Q: What does DFT-PBE give for CaBrCl (space group P2/m)?
A: The orientationally averaged electronic relative permittivity εr,∞ is 3.028 and the n_avg (long-wavelength limit, mean over directions) is 1.740.

Task: estimate the DFT-PBEsol result for HfSiC2 (space group P63mc) (+1.6% biaxial strain in the (0001) plane, other dimensions held) (remark: doubtful).
Answer: orientationally averaged electronic relative permittivity εr,∞ 12.48

Q: What does DFT-PBEsol give for InGaAlP3 (space group Imm2) (+3% biaxial strain in the (001) plane) (remark: doubtful)?
A: The orientationally averaged electronic relative permittivity εr,∞ is 10.33 and the n_avg (long-wavelength limit, mean over directions) is 3.214.

Q: What does DFT-PBE give for GeZnO2 (space group Cmmm) (remark: doubtful)?
A: The orientationally averaged electronic relative permittivity εr,∞ is 6.361 and the n_avg (long-wavelength limit, mean over directions) is 2.522.

Task: estimate the DFT-PBE result for Li4PbSe2I2 (space group P4/mmm) (+2.4% axial strain in the [100] direction) (remark: doubtful).
Answer: orientationally averaged electronic relative permittivity εr,∞ 5.656 and n_avg (long-wavelength limit, mean over directions) 2.378

Experimentally, unstrained AgCl (Fm-3m) has a refractive index of 2.01 (at 2000 nm). Experimentally, unstrained AgCl (NaCl type, Fm-3m) has an electronic permittivity of 4 (infrared reflectivity oscillator fit).
Q: What does DFT-PBEsol give for rock-salt AgCl (with the lattice vectors of NaCl)?
A: The orientationally averaged electronic relative permittivity εr,∞ is 5.178, the n_avg (long-wavelength limit, mean over directions) is 2.275 and the Δn (ne − no) is 0.000.

Task: estimate the DFT-PBEsol result for InGaO3 (space group R3c) ((0001) biaxial strain, ε∥ = +3%, ε⊥ = 0) (remark: doubtful).
Answer: orientationally averaged electronic relative permittivity εr,∞ 5.228 and n_avg (long-wavelength limit, mean over directions) 2.286

Q: What does DFT (LDA) give for ordered Mg0.5Zn0.5O (space group P3m1) (at p = 5 GPa)?
A: The orientationally averaged electronic relative permittivity εr,∞ is 3.746 and the n_avg (long-wavelength limit, mean over directions) is 1.935.

Task: estimate the DFT-r2SCAN result for TiSi2C3 (space group I-4m2) (remark: doubtful).
Answer: orientationally averaged electronic relative permittivity εr,∞ 9.753

In experiments on GaAl2N3 (alloy, P63mc), the refractive index is 2.174 (film, in the basal plane, prism coupling at 632.8 nm).
Q: What does AM05 give for GaAl2N3 (space group P63mc)?
A: The orientationally averaged electronic relative permittivity εr,∞ is 4.898, the n_avg (long-wavelength limit, mean over directions) is 2.213 and the Δn (ne − no) is 0.044.

Task: estimate the DFT-PBE result for ordered Na0.25Li1.75O (space group Cm).
Answer: orientationally averaged electronic relative permittivity εr,∞ 2.889

In experiments on La2O3 (P-3m1), the electronic permittivity is 4 (refractive index squared) and the refractive index is 2.03 (at 589 nm, only one index listed).
Task: estimate the DFT-PBEsol result for A-type La2O3.
Answer: orientationally averaged electronic relative permittivity εr,∞ 4.805, n_avg (long-wavelength limit, mean over directions) 2.192 and Δn (ne − no) -0.026

When unstrained GaP (F-43m) is measured, the electronic permittivity is 9.075 (single crystal) and the refractive index is 3.32.
Task: estimate the DFT-PBE result for GaP (ε_biax = +2.4% in the (001) plane) (remark: doubtful).
Answer: orientationally averaged electronic relative permittivity εr,∞ 11.02 and n_avg (long-wavelength limit, mean over directions) 3.320

As measured, unstrained CaH2O2 (P-3m1) has a refractive index of 1.574 (at 589 nm). As measured, unstrained CaH2O2 (portlandite, P-3m1) has a size of the birefringence of 0.029 (optically negative).
Task: estimate the DFT (LDA) result for CaH2O2 (space group P-3m1) (+3% biaxial strain in the (0001) plane).
Answer: orientationally averaged electronic relative permittivity εr,∞ 2.777, n_avg (long-wavelength limit, mean over directions) 1.666 and Δn (ne − no) -0.091

In experiments on unstrained MgSe (rock salt, Fm-3m), the refractive index is 2.44 (at 589 nm). In experiments on unstrained MgSe (rock-salt, Fm-3m), the electronic permittivity is 5.95.
Q: What does DFT-PBEsol give for rock-salt MgSe (ε_biax = +1.2% in the (111) plane)?
A: The orientationally averaged electronic relative permittivity εr,∞ is 6.656, the n_avg (long-wavelength limit, mean over directions) is 2.580 and the Δn (ne − no) is -0.004.

In experiments on AlN (P63mc), the electronic permittivity is 4.6.
Task: estimate the PBE+D3(BJ) result for AlN.
Answer: orientationally averaged electronic relative permittivity εr,∞ 4.522

Q: What does DFT-PBE give for ordered Hf0.5Zr0.5O2 (space group P-4m2)?
A: The orientationally averaged electronic relative permittivity εr,∞ is 5.237 and the lowest zone-centre optic mode frequency (negative when imaginary) is 66.92 cm⁻¹.

As measured, AlP (F-43m) at ambient pressure has an electronic permittivity of 7.54. As measured, AlP (zincblende, F-43m) at ambient pressure has a refractive index of 3.1.
Task: estimate the DFT-PBEsol result for cubic AlP (at p = 1.5 GPa).
Answer: orientationally averaged electronic relative permittivity εr,∞ 8.312, n_avg (long-wavelength limit, mean over directions) 2.883 and Δn (ne − no) 0.000

Q: What does DFT-r2SCAN give for CaZnO2 (space group P3m1)?
A: The orientationally averaged electronic relative permittivity εr,∞ is 3.757 and the n_avg (long-wavelength limit, mean over directions) is 1.938.

As measured, GaN (zinc blende, F-43m) at ambient pressure has an electronic permittivity of 5.35 (single crystal, 300 K).
Task: estimate the DFT-PBE result for β-GaN (at p = 4 GPa).
Answer: orientationally averaged electronic relative permittivity εr,∞ 5.958

Task: estimate the DFT-r2SCAN result for ordered Sc0.75In0.25N (space group C2/m).
Answer: orientationally averaged electronic relative permittivity εr,∞ 8.445

Experiment gives In2O3 (Ia-3) an electronic permittivity of 3.95 and a refractive index of 1.9985 (minimum-deviation prism).
Q: What does DFT-PBE give for In2O3 (space group Pbcn) (remark: doubtful)?
A: The orientationally averaged electronic relative permittivity εr,∞ is 5.746 and the n_avg (long-wavelength limit, mean over directions) is 2.397.

Q: What does DFT (LDA) give for antifluorite K2PtBr6 (remark: doubtful)?
A: The orientationally averaged electronic relative permittivity εr,∞ is 4.087 and the n_avg (long-wavelength limit, mean over directions) is 2.022.

Task: estimate the DFT-PBE result for Mg4S2SeTe (space group P3m1) (-1.5% biaxial strain in the (0001) plane) (remark: doubtful).
Answer: orientationally averaged electronic relative permittivity εr,∞ 4.684 and n_avg (long-wavelength limit, mean over directions) 2.164